Within DFT (PBEsol), a lanthanum substitutional on barium (site 2 of 2) in Ba2SiTe4 [P21/m] (1 out of 8) is found to have a ΔE_sub of 0.82 eV.
Within HSEsol, Ca3Pt4Ga4 [I-42m] is found to have a density of states within about 0.4 eV of the Fermi energy of 0.265 states/eV per atom.
Within r²SCAN+D3(BJ), a two-dimensional structure of AsSe2 [C2/m] (3 monolayers) is found to have an energy of cleavage of 0.36 J/m^2.
ordered CsK0.5Rb0.5HgTe [P4222] was studied in DFT (r2SCAN), where its V/N equals 42.0 Å3/atom.
Within MS1, Cs2GeCl5Br [I4mm] is found to have a calculated direct gap Eg,dir of 2.514 eV.
Within MS1, a neutral cadmium interstitial in ordered Cd0.5Hg0.5Se [I-42d] (supercell of 32 atoms) is found to have a calculated energy separation between the highest filled and lowest empty states of 0.000 eV.
Within r²SCAN+D3(BJ), the (100) surface of ScPd7As2 [I4/mmm] (4.0 Å film) (remark: doubtful: it includes the strain energy of another functional's geometry) is found to have a surface energy per unit area of 1.68 J/m^2.
Within DFT (LDA), the (100) facet of ordered CdS0.2Se0.8 [Immm] (3.9 Å thick film) (remark: doubtful: it includes the strain energy of another functional's geometry) is found to have a surface energy per unit area of 0.49 J/m^2.
Within DFT (PBEsol), Cu2SiS2Se [Imm2] is found to have a K0 of 87 GPa.
Within DFT (r2SCAN), the (10-10) facet of CaCuBi [P63mc] (8.0 Å thick film) is found to have an ionization potential (IP) of 3.93 eV.
Within HSE12, the (001) facet of BaTeSe2 [C2/c] (7.2 Å thick film) is found to have an ionization potential (IP) of 5.32 eV.
Within rev-vdW-DF2, a zirconium substitutional on tantalum (site 3 of 4) in HfTa2WC4 [R3m] (25% Zr-doped) is found to have a density of states within about 0.4 eV of the Fermi energy of 0.299 states/eV per atom.
Within DFT (r2SCAN), a selenium substitutional on lithium in ilmenite-type LiNbO3 (1 out of 8) is found to have a total magnetic moment per cell of 1 μB and a maximum local spin moment of 0.357 μB.
Within hybrid DFT (HSE06), a neutral missing zinc atom (site 1 of 3) in ordered Cd0.2Hg0.2Zn0.6Te [P1] (30-atom cell, μi = μi(pure element)) (remark: doubtful: it includes the strain energy of another functional's geometry) is found to have a defect formation energy of 3.09 eV.
Within DFT (PBEsol), RbSbF3Br [P-1] is found to have a V/N of 22.2 Å3/atom. In experiments on it, the volume is 22.29 Å³/atom (diffraction).
The (100) facet of PtPdZn4 [C2/m] (12.2 Å thick film) was studied in hybrid DFT (HSE06) (remark: doubtful: it includes the strain energy of another functional's geometry), where its surface energy per unit area equals 0.91 J/m^2.